{"compound": "MgCd7SSe7", "space_group": "P3m1", "system": "-1.5% biaxial strain in the (0001) plane", "method": "DFT-HSE06", "relative change in the (0001) interplanar spacing [%]": 1.298}
{"compound": "In4P2AsSb", "space_group": "P-4m2", "method": "PET-OMat-S (machine-learned potential)", "elastic constant C44 [GPa]": 32.77, "ν_VRH": 0.279, "HV (empirical estimate) [GPa]": 3.729, "polycrystalline longitudinal sound velocity [km s⁻¹]": 4.004, "transverse acoustic velocity vT in polycrystalline form [km s⁻¹]": 2.216, "Debye temperature derived from elastic moduli [K]": 237.5}
{"compound": "BaSnN2", "space_group": "I-42d", "method": "SOGGA", "elastic constant C13 [GPa]": 64.67, "elastic constant C33 [GPa]": 81.59, "elastic constant C44 [GPa]": 41.42, "ν_VRH": 0.333, "polycrystalline longitudinal sound velocity [km s⁻¹]": 4.481, "transverse acoustic velocity vT in polycrystalline form [km s⁻¹]": 2.241}
{"compound": "HfTiGe2C4", "space_group": "P3m1", "system": "lattice parameters set to HfTiSi2C4 values", "method": "DFT-PBEsol", "remark": "without LO-TO splitting", "highest optical phonon frequency at Γ [cm^-1]": 809}
{"compound": "NiAs-type MgTe", "space_group": "P63/mmc", "method": "LDA (VWN)", "theoretical Eg^dir [eV]": 1.714, "experimental value": "MgTe (zincblende, F-43m): band gap = 3.4 eV (direct, low temperature)"}
{"compound": "Hf2Rh", "space_group": "I4/mcm", "method": "DFT-r2SCAN", "formation energy from the elements [eV atom⁻¹]": -0.6, "experimental value": "Hf2Rh (Fd-3m): formation enthalpy = -201 kJ/mol, or -0.693 eV per atom (give or take 0.016)"}
{"compound": "NaLiLaYTe4", "space_group": "P2/m", "method": "DFT-PBEsol", "volume [A^3/atom]": 30}
{"compound": "YZn2Ge", "space_group": "P4/mmm", "system": "+2.4% biaxial strain in the (001) plane", "method": "MN12-SX", "electronic density of states near the Fermi level (within about 0.2 eV) [states/eV per atom]": 0.269, "mean Fermi velocity ⟨vF⟩ [10⁵ m/s]": 10.44}
{"compound": "orthorhombic tridymite (silica)", "space_group": "C2221", "system": "-3% [001] uniaxial strain", "method": "DFT (LDA)", "volume [A^3/atom]": 14, "experimental value": "unstrained SiO2 (C2221): volume = 15.08 Å³/atom (diffraction)"}
{"compound": "Y3Cu", "space_group": "P4/mmm", "method": "rMS-RPBEl", "volume [A^3/atom]": 28}
{"compound": "CuAl2-type AgIn2", "system": "(001) in-plane biaxial strain of -3%", "method": "DFT-HSE06", "theoretical VBM–CBM gap [eV]": 0.0, "experimental value": "unstrained AgIn2 (C16, I4/mcm): band gap = 0 eV (a metal, no gap)"}
{"compound": "Ni2AgSn", "space_group": "P63/mmc", "method": "DFT-HSE06", "formation energy from the elements [eV atom⁻¹]": 0.0}